DFT results

ordered TiGe$_{0.25}$Si$_{0.75}$ (P2$_{1}$/m) by r²SCAN -> formation energy -0.75 eV atom⁻¹
Ac$_{3}$InS$_{6}$ (Cmc2$_{1}$) by r2SCAN+rVV10 -> formation energy -2.12 eV atom⁻¹
Mg$_{2}$GaSbN$_{4}$ (Pc) by r²SCAN -> hydrostatic piezoelectric coefficient d$_{h}$ 0.8 pC/N, highest piezoelectric charge constant in shear 9.5 pC/N, largest squared coupling factor of the thickness-shear mode 8.1 %
RbAuPb$_{2}$ (Cmcm), element: Au by a learned potential, harmonic, on a structure that the potential relaxed and DFT didn't -> minimum optical mode frequency at Γ from a machine-learning force field (MLFF, imaginary modes negative) 39 cm^-1, highest Γ-point phonon frequency without LO-TO splitting (machine-learning potential) 111 cm^-1, phonon ω$_{min}$ over cell-doubling q (ML potential, < 0 if imaginary) 17 cm^-1, frequency of the most unstable phonon mode with a machine-learned interatomic potential (negative, or 0 if all modes are stable) 0 cm^-1, MLIP maximum phonon frequency 119 cm^-1, mean phonon frequency ⟨ω⟩ (MLIP) 71 cm^-1
gallium metaphosphate (Cc) by r²SCAN -> average volume per atom 12.0 Å³ per atom
HgSbP (P3m1) by Eliashberg theory (on r2SCAN's linear response, with PBEsol's spin-orbit correction) -> r2SCAN electronic specific heat coefficient γ, including any spin-orbit correction 3.48 mJ/(mol K²), r2SCAN superconducting critical temperature from the anisotropic Eliashberg equations with any spin–orbit coupling (SOC) correction applied 3.7 K, total EPC strength 0.95, superconducting T$_{c}$ within the isotropic approximation to Eliashberg theory 3.8 K, superconducting gap variation across the Fermi surface (r2SCAN, SOC-corrected where applicable) 34 %, clean-limit London penetration depth (r2SCAN, with any spin-orbit correction) 58 nm
disodium hexahydroxoplatinate (P$\bar{3}$) by r2SCAN+rVV10 -> incompressibility 39 GPa
SrPt(BO3)2 (R-3) by AMSET (on r2SCAN's bands) -> μ$_{e}$ in the photodiode 2.7 cm²/(V s), mobility μ$_{p}$ of holes in the photodiode material 1.1 cm²/(V s)
MnP-type nickel monosilicide by r²SCAN -> transport spin polarisation P$_{t}$ (negative for minority spin) 0.00 %, lowest plasma frequency ω$_{p}$ along any direction 5.06 eV, maximum plasma frequency over all directions 5.71 eV, resistivity scaling figure of merit ρ$_{0}$ × λ 12.9 10⁻¹⁶ Ω m², best-axis resistivity scaling figure of merit ρ$_{0}$ × λ 10.9 10⁻¹⁶ Ω m², worst-axis ρλ product 15.2 10⁻¹⁶ Ω m²
Th$_{7}$Ir$_{3}$ (P6$_{3}$mc) by r²SCAN -> magnetic moment per atom 0.00 μB per atom
tetragonal zinc diphosphide by DD-r2SCANH with spin-orbit coupling -> DD-r2SCANH minimum direct gap minus fundamental gap 0.12 eV
CuGa2AsTe2 (I-4m2), (116) surface by r2SCAN+rVV10 -> surface energy γ 0.59 J/m^2
ZnSbAs (R3m) by r2SCAN, for the best-conducting or the mean polarisation -> lowest plasmon energy ħω_p (highest-conductivity or averaged polarization) 16.28 eV
Ti$_{4}$MoC$_{4}$N (R$\bar{3}$m) by r²SCAN -> average volume per atom 10.0 Å³ per atom
CaHf$_{3}$N$_{4}$ (P6$_{3}$/mmc) by G0W0 from r2SCAN -> τ$_{e}$ at 2 eV (G₀W₀) 6.6 fs, G0W0 electron inelastic scattering length at 2 eV 4.1 nm, G0W0 electron inelastic scattering length at 5 eV 0.8 nm, G0W0 hole lifetime at 2 eV 4.9 fs, inelastic mean free path (IMFP) of 2 eV holes from G₀W₀ 2.38 nm
Ba$_{2}$Ni$_{5}$Si$_{4}$ (C2/m) by phonons alone in r2SCAN, at 300 K -> electron MFP at room temperature from r²SCAN 3.5 nm
Tl$_{2}$SiSe$_{3}$ (P$\bar{1}$), (01$\bar{1}$)-oriented surface by r²SCAN -> surface energy γ 0.10 J/m^2
spinel zinc gallium oxide by GGA-PBEsol -> elastic shear modulus 82 GPa, Young's modulus E 215 GPa; vs observed: Young's modulus 227 GPa (polycrystal)
Ge$_{2}$Te$_{3}$ (P$\bar{3}$1m) by r2SCAN+rVV10 (remark: without scattering by electrons) -> BTE-calculated LTC along the a axis at room temperature using r2SCAN 2.40 W/m-K, phonon thermal conductivity along b at room temperature from r²SCAN Boltzmann transport calculations 2.40 W/m-K, κ$_{L}$,c(300 K) from DFT (r2SCAN) + phonon BTE 0.95 W/m-K, vdW-corrected r2SCAN phonon thermal conductivity κ$_{ph}$ in the direction of best heat conduction at room temperature 2.4 W/m-K
Nd$_{3}$TaO$_{7}$ (Cmcm) by r2SCAN+rVV10 -> theoretical density 7.72 g/cc, energy relative to competing phases -32 meV atom⁻¹
FeB2 (Pnma), (210) surface, no spin by r²SCAN -> surface energy γ 2.77 J/m^2
As$_{2}$Se$_{2}$S (C2/m) by r2SCAN's bands fitted to HSE06's (with spin-orbit coupling) -> HSE06 band gap of the underlying bands, including spin–orbit coupling 1.08 eV
K$_{2}$GeAs$_{2}$ (Ibam) by HSE -> calculated direct band gap 1.72 eV, theoretical density 3.20 g/cc, energy relative to competing phases -33 meV atom⁻¹
Ba$_{2}$ZnTeO$_{6}$ (C2/m) by r2SCANh -> magnetic moment per atom 0.00 μB per atom